Computed values

PBE+D3 run on PbSiC2 (P63mc) finished: atomic volume = 14.4 Å³ per atom
GGA-PBE run on wurtzite AlAs (P63mc), on the lattice of GaAs finished: average nearest-neighbor distance ⟨dNN⟩ = 2.494 angstrom, average of the 4 shortest interatomic distances from the Al site = 2.497 angstrom
GGA-PBE run on AlZn (P4/mmm, tetragonal) (remark: without LO-TO splitting) finished: top zone-centre optical mode = 185 cm^-1
r²SCAN run on Sc2Pb2S5, two-dimensional crystal finished: average nearest-neighbor distance ⟨dNN⟩ = 2.715 angstrom, thickness d from the bottommost to the topmost atom = 12.99 angstrom, cell parameter a = 3.916 angstrom, average of the 6 shortest interatomic distances from the Pb site = 2.935 angstrom
PET-OMAD-S (machine-learned potential) run on TaO2F (P4/mmm), +1.5% uniaxial strain along [110], other dimensions held finished: energy relative to the unstrained structure = 3.777 meV atom⁻¹, uniaxial normal stress (compression negative) = 5.344 GPa
GGA-PBEsol run on KLaHf2O6 (I-42m, tetragonal), uniaxially strained by +1.5% along [001] finished: cell parameter a = 5.663 angstrom, lattice parameter c = 8.447 angstrom, mass density = 7.734 g/cm3, average nearest-neighbor distance ⟨dNN⟩ = 2.185 angstrom, minimum first-shell coordination distance d_min of K = 2.772 angstrom, longest K–neighbour distance in the first coordination sphere = 3.532 angstrom
GGA-PBEsol run on Zn2STe (P3m1, trigonal), (11-20) plane strained biaxially by -1.5% finished: strain perpendicular to the (11-20) plane = 1.323 %
PET-OMAD-S (machine-learned potential) run on TaNb3N4 (P3m1, trigonal) finished: lowest q = 0 optical phonon frequency ν_opt (minus sign if imaginary) = 59.05 cm^-1
GGA-PBE run on Pt5Ni3Ge2Si6 (Pm, monoclinic), uniaxially strained by +2.25% along [100] finished: cell parameter a = 8.282 angstrom, unit cell dimension b = 3.525 angstrom, lattice parameter c = 8.120 angstrom, mass density = 10.29 g/cm3, average nearest-neighbor distance ⟨dNN⟩ = 2.389 angstrom, minimum first-shell coordination distance d_min of Ge = 2.450 angstrom
GGA-PBEsol run on hexagonal lanthanum oxysulfide, (11-20) plane strained biaxially by +2.4% finished: low-frequency dielectric constant = 17.7
GGA-PBE run on BaCaV2O6 (P-6m2) finished: enthalpy of formation = -2.54 eV/atom
PET-OMAD-S (machine-learned potential) run on Ga2AlBAs4 (P3m1, trigonal), uniaxially strained by -1.5% along [1-100] (remark: without LO-TO splitting) finished: top zone-centre optical mode = 596 cm^-1
GGA-PBE run on Zr9Mn4P (Cmcm, orthorhombic) finished: enthalpy of formation = -0.25 eV/atom
GGA-PBE run on AlGaN2 (P3m1, trigonal), uniaxially strained by -1% along [1-100] (remark: without LO-TO splitting) finished: top zone-centre optical mode = 687 cm^-1
PET-OMat-S (machine-learned potential) run on Ru6PtNiSi4 (Pm, monoclinic) finished: lowest q = 0 optical phonon frequency ν_opt (minus sign if imaginary) = 93.20 cm^-1
GGA-PBEsol run on AuHO2, sheet, +1.5% uniaxial strain along a shortest lattice vector (remark: doubtful) finished: E_vac − E_CBM = 5.22 eV
PBE0 run on CdHgSSe (P3m1, trigonal) finished: theoretical minimum direct band gap = 1.096 eV
GGA-PBEsol run on tantalum(V) nitride (Ta3N5) (Imm2, orthorhombic), (001) plane strained biaxially by +3%, remaining dimensions unchanged finished: electron effective mass m* = 0.45 m_e
LDA run on zinc-blende gallium(III) phosphide, (110) plane strained biaxially by -1% finished: atomic volume = 19.4 Å³ per atom [observed: unstrained GaP (F-43m): volume = 20.24 Å³/atom (diffraction)]
GGA-PBEsol run on fluorite-type ScH2 (Fm-3m) finished: lowest q = 0 optical phonon frequency ν_opt (minus sign if imaginary) = 1022 cm^-1
GGA-PBE run on barium tin oxide (BaSnO3) (Imma, orthorhombic), relaxed from Pnma (remark: doubtful: it includes the strain energy of another functional's geometry) finished: enthalpy of formation = -2.19 eV/atom
HSE run on KFeHf2O6 (Amm2, orthorhombic) (remark: not the ground state) finished: maximum atom-resolved spin moment = 4.129 μB
PET-OMAD-S (machine-learned potential) run on GaAlSb2 (P-4m2, tetragonal), (001) plane strained biaxially by -3% finished: energy relative to the unstrained structure = 12.78 meV atom⁻¹, mean in-plane stress (negative in compression) = -2.392 GPa
PET-OMAD-S (machine-learned potential) run on Li2NbBiO6 (R-3, rhombohedral), uniaxially strained by +1.5% along [0001] finished: atomic volume = 11.3 Å³ per atom